Computed values

## NiCoFe2 [No. 25], applied [001]–[010] shear of +1.2%
PBEsol results
calculated band gap: 0.00 eV

## lithium bismuthate (LiBiO3) [No. 148]
SevenNet-0 (machine-learned potential) results
volume per atom: 13.1 A^3/atom

## VCr2As2I2 [No. 12]
PBEsol results
a: 13.46 Å
lattice constant b: 3.801 Å
c: 6.778 Å
mass density: 5.919 g/cm³
average distance from each atom to its closest neighbor: 2.546 Å
β (conventional cell): 115.4 degrees

## HfZrSnS6, sheet
PBEsol results
conduction band minimum below the vacuum level: 5.96 eV

## ordered In0.5GaAl0.5O3 [No. 146], under biaxial strain of -1.5% in the (0001) plane, other dimensions fixed
PBE0@PBE results
calculated band gap: 5.03 eV

## 2H-tungsten diselenide, (0001)-plane biaxial strain: -0.75%
LDA results
harmonic mean of the directional hole effective masses: 0.846 mₑ
expt.: WSe2 (monolayer, P63/mmc): hole mass = 0.45 m_e (monolayer, temperature dependence of Shubnikov-de Haas oscillation amplitude)

## CoMgO2 [No. 26]
r²SCAN0 results
calculated band gap: 4.07 eV

## chalcopyrite magnesium silicon phosphide [No. 122], -1.6% [001] uniaxial strain
PBEsol results
remark: doubtful
mean clamped-ion dielectric constant: 8.898
static refractive index n(0) averaged over directions: 2.983
expt.: unstrained MgSiP2 (I-42d): electronic permittivity = 7.423 (single crystal, in the basal plane, ellipsometry)

## Mn2Ag14O9 [No. 143]
r2SCAN results
largest local spin magnetic moment μ_spin: 4.370 Bohr magnetons

## Ta4WMo3N8 [C2/m], +0.75% biaxial strain in the (010) plane
PET-OMat-S (machine-learned potential) results
volume per atom: 10.6 A^3/atom

## ordered Cd0.5Hg0.5BeS2 [No. 156]
PBE+D3 results
formation energy per atom: -0.66 eV atom⁻¹

## Al3In2YSc3N9 [No. 157]
LDA results
remark: doubtful: it includes the strain energy of another functional's geometry
formation energy per atom: -1.49 eV atom⁻¹

## hawleyite (cadmium sulfide)
PBEsol results
mass density: 4.856 g/cm³
average distance from each atom to its closest neighbor: 2.522 Å
a: 5.825 Å
⟨d⟩ from the S site to its 4 NNs: 2.522 Å
expt.: density = 4.82 g/cm³ (cubic), a = 5.832 Å (X-ray diffraction)

## AgSb2AlSe5 [No. 156]
LDA results
volume per atom: 22.5 A^3/atom

## cadmium fluoride (CdF2) [No. 136]
PBE+U results
lowest q = 0 optical phonon frequency ν_opt (minus sign if imaginary): 45.64 cm-1
mean clamped-ion dielectric constant: 2.548
static refractive index n(0) averaged over directions: 1.596
double refraction (ne − no): 0.042
expt.: CdF2 (C1 (fluorite), Fm-3m): refractive index = 1.56 (at 589 nm); CdF2 (Fm-3m): electronic permittivity = 2.4

## γ′-PdFe3N, (001)-plane biaxial strain: -1.5%
MACE-MPA-0 (machine-learned potential) results
E_strained − E_unstrained: 4.170 meV per atom
average in-plane stress (tensile positive): -4.066 GPa